With r2SCAN, we obtain for InCr$_{5}$V$_{6}$ (No. 71) (keeping the V$_{6}$Cr$_{5}$Al lattice) a mean nearest-neighbour distance of 2.469 Å and an average distance from the In site to its 14 nearest neighbors of 2.747 Å.
With r2SCAN, we obtain for Sn$_{3}$TiS$_{8}$ (No. 166) (biaxially strained by -1% in the (11$\bar{2}$0) plane) a V/N of 22.5 Å3/atom.
Experiment gives Pd2USi2 (I4/mmm) an ordered moment of 2.3 μB (for U). With HSE06, we obtain for Pd$_{2}$USi$_{2}$ (No. 139) a mean density of states in a window of roughly ±0.4 eV centred on E$_{F}$ of 0.594 states/eV per atom and a maximum spin magnetic moment on a single atom of 2.404 μB.
Experimentally, La2CuO4 (I4/mmm) has a = 3.81, c = 13.18 Å (tetragonal). Experimentally, La2CuO4 (Cmce) has a density of 7.03 g/cm³ (single crystal, annealed in N2). Calculations on T′-lanthanum copper oxide with PBEsol yield a calculated density of 6.865 g/cm^3, a mean nearest-neighbour distance of 2.194 Å, a unit-cell parameter a of 3.962 Å, a c-axis lattice parameter of 12.49 Å and an average distance from the La site to its 8 nearest neighbors of 2.533 Å.
Calculations on ReVTi$_{2}$S$_{8}$ (No. 44) with LDA (remark: doubtful: it includes the strain energy of another functional's geometry) yield an E$_{f}$ of -1.17 eV atom⁻¹.
Calculations on WCdN$_{2}$ (No. 194) (keeping the ZnWN$_{2}$ lattice) with LDA yield an electron band mass of 0.55 m₀.
Experiment gives C18H8B2N4O4 (P-1) at ambient pressure a volume of 11.64 Å³/atom (173 K, diffraction). With HSE06+D3(BJ), we obtain for C$_{18}$H$_{8}$B$_{2}$N$_{4}$O$_{4}$ (No. 2) (at p = 3 GPa) a V/N of 9.6 Å3/atom.
Calculations on RuCo$_{2}$IrSi$_{4}$ (No. 47) with TPSS yield a mean density of states in a window of roughly ±0.2 eV centred on E$_{F}$ of 0.416 states/eV per atom.
Experiment gives Ba2FeMoO6 (Fm-3m) an ordered moment of 4.1 μB (for Fe, 10 K, neutron powder diffraction). Calculations on barium iron molybdenum oxide (No. 123) with TASK yield a mean density of states in a window of roughly ±0.2 eV centred on E$_{F}$ of 0.298 states/eV per atom, a spin polarization near E$_{F}$ of 6.28 % and a maximum spin magnetic moment on a single atom of 4.136 μB.
With rev-vdW-DF2, we obtain for Sn$_{3}$Se$_{4}$Te$_{2}$ (No. 187) a V/N of 28.9 Å3/atom.
Measurements on NiO (rocksalt, Fm-3m) find a hole mass of 6 m_e. Calculations on nickel monoxide (No. 166) with r2SCAN (remark: doubtful) yield a direction-averaged hole mass m$_{h}$ (harmonic mean) of 1.119 m₀.
Calculations on Al$_{5}$Pt$_{2}$Ti (No. 139) with BEEF-vdW yield a V/N of 15.5 Å3/atom.
With PET-OMAD-S (machine-learned potential), we obtain for NbWB2 (P-1) a V/N of 10.7 Å3/atom.
With r2SCAN+D3(BJ), we obtain for C$_{5}$H$_{5}$ClISb (No. 11) a V/N of 17.3 Å3/atom.
With HSE06, we obtain for InGeTe$_{3}$ (No. 11) a mean density of states in a window of roughly ±0.2 eV centred on E$_{F}$ of 0.219 states/eV per atom.
With SOGGA, we obtain for ZnHg$_{5}$S$_{2}$Te$_{4}$ (No. 156) an E$_{f}$ of -0.16 eV atom⁻¹.
With PET-MAD-S 1.6 (machine-learned potential), we obtain for Li$_{5}$HCl$_{4}$ (No. 139) a V/N of 15.7 Å3/atom.
Measurements on RbPrSe2 (R-3m) find a = 4.352, c = 23.655 Å (153 K, diffraction). With PBEsol, we obtain for RbPrSe2 (R-3m) a unit-cell parameter a of 4.307 Å, a c-axis lattice parameter of 23.59 Å, a calculated density of 5.052 g/cm^3, a mean nearest-neighbour distance of 3.064 Å, a minimum first-shell distance around Rb of 3.427 Å and a longest Rb–neighbour distance in the first coordination sphere of 3.427 Å.
Calculations on Pt$_{3}$Fe$_{5}$ (No. 139) with MACE-MPA-0 (machine-learned potential) yield a lowest Γ-point phonon frequency excluding acoustic modes (imaginary reported as negative) of 83.14 1/cm.
Calculations on ordered AlP$_{0.5}$Sb$_{0.5}$ (No. 122) with HSE06 yield a calculated band-gap energy of 1.81 eV.
Calculations on a sheet of FeOCl with r2SCAN (remark: not the ground state) yield an ionisation energy of 7.23 eV.
With PBEsol+DMFT, we obtain for NiMoNb$_{2}$ (No. 123) a largest long-lived d-shell local moment in the paramagnetic state of 0.143 μB, a largest unscreened (instantaneous) d-shell local moment of 1.741 μB and a quasiparticle mass renormalisation of 1.230.
Calculations on MnLaGe (No. 129) (under uniaxial strain of -2% in the [001] direction) with HSE06 yield a total magnetic moment per atom of 1.26 μ_B/atom.
With PBEsol, we obtain for Zr$_{3}$CN$_{2}$ (No. 164) a V/N of 12.1 Å3/atom.